When NbTaC2 (P4/mmm) is calculated with PET-OMat-S (machine-learned potential) (remark: without LO-TO splitting), the highest optical phonon frequency at Γ is 573 1/cm.
We ran CHGNet 0.3.0 (machine-learned potential) on In3ScN4 (Pm) and found that its average volume per atom is 15.8 A^3/atom.
We ran HSE06@PBE on 8H-ZnS (P6₃mc, #186) (ε_biax = -3% in the (0001) plane) and found that its calculated smallest direct gap is 3.214 eV. In experiments on unstrained ZnS (8H, P63mc), the band gap is 3.83 eV.
We ran PBE+D3(BJ) on Hf3Ta2Se8Te2 (P3m1) (at 2 GPa) and found that its density of states N(E) averaged over approximately EF ± 0.4 eV is 0.389 states/eV per atom.
We ran PET-OMat-S (machine-learned potential) on trigonal TaWCrC (P3̄m1, #164) and found that its enthalpy of formation is 0.03 eV atom⁻¹.
When EuIn2Si2 (P4mm) is calculated with PW91 (remark: doubtful), the density of states N(E) averaged over approximately EF ± 0.2 eV is 0.131 states/eV per atom and the spin polarization P close to the Fermi level is -5.23 %.
When delta-WN (P6̄m2, #187) (ε_biax = +0.8% in the (0001) plane) is calculated with SevenNet-l3i5 (machine-learned potential), the average volume per atom is 10.5 A^3/atom. As measured, unstrained WN (P-6m2) has a volume of 10.23 Å³/atom (diffraction).
We ran AM05 on monoclinic ZrWMo₂N₄ (P2/m, #10) (under an applied pressure of 4.5 GPa) and found that its density of states N(E) averaged over approximately EF ± 0.2 eV is 0.426 states/eV per atom.
When tetragonal BaTiO₃ (P4mm, #99) (+1% [100] uniaxial strain, lateral dimensions fixed) is calculated with rigid-ion Morse (force field) (remark: doubtful), the E(ε) − E(0) is 0.880 meV per atom and the tension-positive uniaxial stress is 2.163 GPa.
We ran rigid-ion Morse (force field) on tetragonal Sr₂ZrTiO₆ (I4/m, #87) (under an applied pressure of 2 GPa) and found that its average volume per atom is 12.9 A^3/atom.
When monoclinic HfWO₅ (Pm, #6) (ε_biax = +2% in the (100) plane) is calculated with GGA-PBE (remark: doubtful), the E(ε) − E(0) is 6.738 meV per atom.
We ran HSE06@PBE on cubic KI (Fm3̄m, #225) and found that its calculated band gap is 4.74 eV. Experimentally, it has a band gap of 6.2 eV (rocksalt).
We ran GGA-PBE on monoclinic Zn₂HfSnN₄ (Pc, #7) (under uniaxial strain of -0.75% in the [010] direction) and found that its electron effective mass m* is 0.21 m0.
When orthorhombic Sr₂NbVO₇ (Cmc2₁, #36) is calculated with PBE+U, the net spin moment is 0.00 Bohr magnetons per atom.
We ran TPSS on tetragonal PrOCl (P4/nmm, #129) and found that its largest local magnetic moment (spin contribution) is 1.890 μ_B.
We ran PW91 on cubic LiCaZn₂ (F4̄3m, #216) and found that its average volume per atom is 19.3 A^3/atom.